r2SCAN meta-GGA gives Ca2YTe3 in P-3m1 a K0 of 47 GPa.

ensemble Monte Carlo (on r²SCAN's valleys corrected by HSE06) gives GaSe in C2/m (bands: hse06, direction: fastest, kelvin: 300, field: 100, length: 50) a maximum electron drift velocity of 1.02 10⁷ cm/s, an applied field needed to bring electrons to 90% of their highest drift velocity of 22 kV/cm, a relative decrease in electron velocity between the peak-velocity field and twice that field of 19 %, a drift velocity of electrons in an electric field of 100 kV/cm of 0.73 10⁷ cm/s, an average energy per electron in an electric field of 100 kV/cm of 0.398 eV and a transient electron drift velocity averaged over the initial 50 nm at 100 kV/cm of 1.99 10⁷ cm/s.

r2SCAN meta-GGA predicts that CaAs2P in P-1 (NM calculation) has a crystal density of 4.09 g/cc, an E_coh per atom of 3.50 eV atom⁻¹ and a DOS at the Fermi level of 0.006 per eV per atom.

r2SCAN meta-GGA gives Y2C3 in I-43d a computed electronic band gap of 0.00 eV. Experiment gives it a band gap of 0 eV (a metal, no gap).

PBE0 gives BaMg(TeO3)2 in Pnma a volume of 18.7 Å³/atom.

r2SCAN meta-GGA gives Au2TlSb in Pmc21 a G of 10 GPa and an E-modulus of 26 GPa.

r²SCAN+rVV10 gives GaPSe4 in P-42c a heat of formation of -0.33 eV atom⁻¹.

r2SCAN meta-GGA gives Ti3C2N in Immm a defect-free London length λL calculated with r2SCAN, including the spin-orbit correction if any of 43 nm, a clean-limit coherence length (r2SCAN, with any SOC correction) of 1265 nm, a λ × mean-squared phonon energy from r2SCAN (SOC correction included, if any) of 1125 meV² and an Allen-Dynes logarithmic average frequency ωln (r2SCAN, any SOC correction included) of 45.8 meV.